First-principles data

## Hf$_4$ON in Cmmm
rev-vdW-DF2 results
remark: doubtful: it includes the strain energy of another functional's geometry
energy of formation: -1.6 eV/atom

## In$_5$As$_4$P in Imm2
r2SCAN+D3(BJ) results
volume: 28 Å³/atom

## TiCoCuSn in F$\bar{4}$3m
optB88-vdW results
remark: without LO-TO splitting
top optical phonon: 214 cm-1

## InSbTeSSe in Pm
sX-LDA results
remark: doubtful: the cell and its end members may not have kept one structure
energy of mixing from InSbS2Se and InSbTe2Se in the P21/m structure: 59.46 meV/atom

## Y$_2$ZrN$_3$ in P$\bar{3}$m1, at p = 8 GPa
GGA-PBEsol results
remark: without LO-TO splitting
top optical phonon: 534 cm-1

## Ti$_3$GaC$_2$ MAX phase
WC results
volume: 12 Å³/atom

## In$_2$Ga$_2$PAs$_3$ in P3m1, at p = 6 GPa
HSE results
volume: 23 Å³/atom

## LiSc$_2$TaO$_6$ in P2$_1$/c
r²SCAN results
density: 5.637 g/cm³
mean distance to the nearest neighbour: 1.983 Å
lattice constant a: 5.070 Å
lattice constant b: 5.281 Å
lattice constant c: 9.461 Å
β of the conventional cell: 119.6 °

## La$_4$AlGa$_3$ in Cm
MACE-MPA-0 (machine-learned potential) results
volume: 28 Å³/atom

## Zr$_2$SSe$_2$Te in P3m1
r²SCAN results
remark: doubtful: it includes the strain energy of another functional's geometry
energy of formation: -1.5 eV/atom

## Zr2InSn in P4/mmm
SG4 results
lowest optical phonon at the zone centre (negative if imaginary): 90.26 cm⁻¹

## KLaS$_2$ in R$\bar{3}$m, uniaxial [1$\bar{1}$00] strain of +1.5%
PBEsol+D3 results
volume: 28 Å³/atom
experimental value: unstrained KLaS2 (R-3m): volume 28.79 Å³/atom (300 K, diffraction)

## GaAlAsSb in Pmm2, at p = 3 GPa
GGA-PBEsol results
lowest optical phonon at the zone centre (negative if imaginary): 55.51 cm⁻¹
mean lattice thermal conductivity at 300 K: 26.70 W/(m K)
mean lattice thermal conductivity at 300 K with a single isotope of each element: 27.12 W/(m K)

## InGaS$_3$ in Cmc2$_1$
r2SCAN+D3(BJ) results
lattice constant a: 3.762 Å
lattice constant b: 19.23 Å
lattice constant c: 6.154 Å
density: 4.188 g/cm³
mean distance to the nearest neighbour: 2.327 Å
shortest distance from S to its first shell of neighbours: 2.230 Å
experimental value: a = 3.811, b = 19.06, c = 6.194 Å (on the paper's own axes)

## half-Heusler ZrPtSn
r²SCAN results
energy of formation: -1.2 eV/atom

## SnV$_3$C$_2$Ge$_2$ in Pmm2
optB88-vdW results
density of states within about 0.2 eV of the Fermi level: 0.841 states/eV per atom
spin polarisation near the Fermi level: 2.70 %
largest spin moment on one atom: 1.013 μB

## NbRhSn half-Heusler, uniaxial [111] strain of +1.5%
r²SCAN results
energy relative to the unstrained cell: 2.459 meV/atom
uniaxial stress, positive in tension: 2.798 GPa

## CuZr$_2$N in R$\bar{3}$m
GGA-PBEsol results
density of states within about 0.2 eV of the Fermi level: 0.383 states/eV per atom
mean Fermi velocity: 3.875 10⁵ m/s
shear modulus (Hill average): 86.64 GPa
Young's modulus (Hill average): 219.4 GPa
elastic constant C11: 305.9 GPa
elastic constant C12: 92.53 GPa

## RbZnP in P-6m2
GGA-PBEsol results
energy of formation: -0.4 eV/atom

## TaIr5 in Cmmm
GGA-PBEsol results
volume: 14 Å³/atom

## RbCdIrBr$_4$Cl$_2$ in C2
GGA-PBEsol results
bulk modulus: 16 GPa

## Rh2PdAuNi4Ge4 in I4mm
MACE-MPA-0 (machine-learned potential) results
shear modulus (Hill average): 33.69 GPa
Young's modulus (Hill average): 94.54 GPa
highest zone-centre vibration of the computed cell: 288.4 cm⁻¹
energy of mixing from RhPdNi2Ge2 and RhAuNi2Ge2 in the P4mm structure: -1.310 meV/atom
Poisson's ratio (Hill average): 0.403
longitudinal speed of sound in a polycrystal: 4.479 km/s

## BaCa$_2$F$_6$ in Immm, same cell size and shape as BaPb$_2$F$_6$
DD-r2SCANH results
calculated band gap: 11.5 eV

## Sc$_3$ZnAl$_2$ in P4/mmm, (110) biaxial strain, ε = +1.5%
HSEsol results
lowest optical phonon at the zone centre (negative if imaginary): 118.1 cm⁻¹